Simulation summary

CsNaZn2P2 [P4mm]
functional: r²SCAN
volume: 24 Å³/atom

trigonal Ba3P2 [P-3m1]
functional: r²SCAN
volume: 36 Å³/atom

monoclinic SrCaTi2SnO8 [Cm]
functional: GGA-PBEsol
volume: 13 Å³/atom

ZnCuAg4 [C2/m]
functional: PET-MAD-S 1.6 (machine-learned potential)
volume: 16 Å³/atom

trigonal SrSiSO6 [P312]
functional: GGA-PBEsol
volume: 11 Å³/atom

monoclinic SiO2 [C2], -2.4% biaxial strain in the (010) plane
functional: HSE06
volume: 15 Å³/atom
measured: unstrained SiO2 (P3221): volume = 12.57 Å³/atom (diffraction)

rhombohedral BaPdNiGa [R3m]
functional: MACE-MPA-0 (machine-learned potential)
volume: 23 Å³/atom

CaCo2O6 [P-31m]
functional: GGA-PBEsol
volume: 11 Å³/atom

tetragonal Nb3MoV8 [P-4m2]
functional: r²SCAN
volume: 15 Å³/atom

monoclinic Ga3Al3As4Sb2 [Cm]
functional: GGA-PBEsol
volume: 25 Å³/atom

2H-YCuO2 [P6_3/mmc], -1% biaxial strain in the (0001) plane
functional: AM05
volume: 15 Å³/atom

rhombohedral NaAlHf2O6 [R3]
functional: LDA
volume: 11 Å³/atom

tetragonal MnCo2AuN [P4/mmm]
functional: optPBE-vdW
volume: 12 Å³/atom

tetragonal La4Y2SnSiC2 [I4/mmm]
functional: HSE06
volume: 26 Å³/atom

orthorhombic Ga2PSb [Pmn2_1]
functional: GGA-PBEsol
volume: 24 Å³/atom

triclinic AgGaP2Se5S [P1]
functional: r²SCAN+D3(BJ)-ATM+SOC
volume: 23 Å³/atom

hexagonal AlCu [P6/mmm]
functional: AM05
volume: 15 Å³/atom
measured: AlCu (C2/m): volume = 14.03 Å³/atom (diffraction)

cubic LaSrMgIn [F-43m]
functional: GGA-PBEsol
volume: 31 Å³/atom

triclinic CsRb2GaF6 [P-1]
functional: PET-MAD-S 1.6+D3(BJ) (machine-learned potential)
volume: 19 Å³/atom

tetragonal CaGe2Al2 [P4/nmm]
functional: PET-OMat-S (machine-learned potential)
volume: 22 Å³/atom
measured: CaGe2Al2 (P-3m1): volume = 21.68 Å³/atom (293 K, diffraction)

orthorhombic CsRbLi4BiSb [Pmm2], at 2 GPa
functional: GGA-PBEsol
volume: 28 Å³/atom

trigonal Cd2HgSSe2 [P3m1]
functional: GGA-PBEsol
volume: 27 Å³/atom

tetragonal TaRhNiAu [I-4m2]
functional: r²SCAN+rVV10
volume: 14 Å³/atom

trigonal GeSi6C [P3m1], +1.5% biaxial strain in the (0001) plane
functional: GGA-PBEsol
volume: 18 Å³/atom

Cd4Bi2O [I4/mmm]
functional: r²SCAN+rVV10
volume: 23 Å³/atom

tetragonal Mg2ZnY2Mn [I4mm]
functional: PET-OMat-S (machine-learned potential)
volume: 22 Å³/atom

B2Al4P5As [P3m1], -0.75% biaxial strain in the (0001) plane
functional: r²SCANh
volume: 18 Å³/atom

tetragonal InAl2N3 [I-4m2], +1.5% uniaxial strain along [110]
functional: GGA-PBEsol
volume: 12 Å³/atom

tetragonal LaYV2O8 [I-4]
functional: GGA-PBEsol
volume: 12 Å³/atom

orthorhombic W2CSi [Pmm2]
functional: r²SCAN
volume: 13 Å³/atom

hexagonal Pt6Ge2S [P-62m]
functional: MACE-MPA-0 (machine-learned potential)
remark: doubtful: it relaxed to a cell whose proportions differ from the given one's by over 8%
volume: 16 Å³/atom

orthorhombic MoCrB2 [Amm2]
functional: HISS
volume: 9 Å³/atom